crystal & symmetry & system & expt. & method & remark & result \\
\hline
(11-20)-oriented ordered In₀.₅Al₀.₅As surface & P3m1 & 10.4 Å film & - & LDA & - & electron affinity 4.04 eV \\
D019 trititanium aluminide & - & iron-on-aluminum substitution, 1 in 6 & - & PET-OMat-S (machine-learned potential) & - & substitution energy 1.58 eV \\
GeBiInTe₄ & R3m & 2D form, 1 layer & - & PET-OMAD-S (machine-learned potential) & doubtful: it includes the strain energy of another functional's geometry & formation energy -0.17 eV per atom \\
CaCdCl₄ & C2/m & 2D form, 2 layers & - & LDA (VWN) & - & calculated band gap 3.68 eV \\
In2S3 & R-3c & (0001) surface, 8.8 Å film & - & HSE06@PBE & - & electron affinity 4.78 eV \\
stishovite (silica) & - & silver-on-silicon substitution, 1 in 8 & undoped SiO2 (P42/mnm): optical gap 8.75 eV (single crystal, 290 K, optical absorption threshold) & r²SCAN & - & calculated widest gap near the Fermi level 4.288 eV; calculated gap between filled and empty levels 0.000 eV \\
Ti₄NbAl₂C₃ & R3m & vanadium-on-titanium substitution (site 3 of 4), 6.25% V & - & PBE & - & density of states within about 0.4 eV of the Fermi level 0.343 states/eV per atom \\
IrCo₂ & P-3m1 & - & - & MACE-MPA-0 (machine-learned potential) & - & shear modulus (Hill average) 137.0 GPa; Young's modulus (Hill average) 349.2 GPa; elastic constant C11 492.5 GPa; elastic constant C12 178.5 GPa; elastic constant C13 135.7 GPa; elastic constant C33 444.9 GPa \\
(10-10)-oriented ordered Ge₀.₇₅Si₀.₂₅ surface & P6₃mc & 10.3 Å film, hydrogen-capped & - & HSE06 & - & calculated band gap 1.50 eV \\
(100)-oriented α-PbO2-type germanium dioxide surface & - & 4.3 Å film & - & PBEsol & - & mean distance to the nearest neighbour 1.791 Å; distance between the film's outermost nuclei 4.182 Å; shortest distance between two atoms 1.766 Å \\
MoFePtNi & P4mm & - & - & PET-OMat-S (machine-learned potential) & - & formation energy -0.11 eV per atom \\
(0001)-oriented C40 niobium disilicide surface & P6₄22 & 4.4 Å film & - & PBEsol & - & density of states within about 0.2 eV of the Fermi level 0.556 states/eV per atom \\
CoAgAs₂ & P-3m1 & - & - & SevenNet-l3i5 (machine-learned potential) & - & shear modulus (Hill average) 16.07 GPa; Young's modulus (Hill average) 45.74 GPa; elastic constant C11 140.0 GPa; elastic constant C12 115.1 GPa; elastic constant C13 50.10 GPa; elastic constant C33 179.4 GPa \\
ordered Ba₀.₅Sr₁.₅HgBi₂ & Cm & - & - & PBEsol & - & density of states within about 0.4 eV of the Fermi level 0.244 states/eV per atom; energy of mixing from Ba2HgBi2 and Sr2HgBi2 in the Ibam structure 5.922 meV/atom \\
B₂NP & R3m & - & - & PET-OMAD-S (machine-learned potential) & - & volume 8.7 Å³ per atom \\
(001)-oriented rutile-type manganese(II) fluoride surface & - & 9.9 Å film & - & HSE03 & not the ground state & ionization potential 5.78 eV \\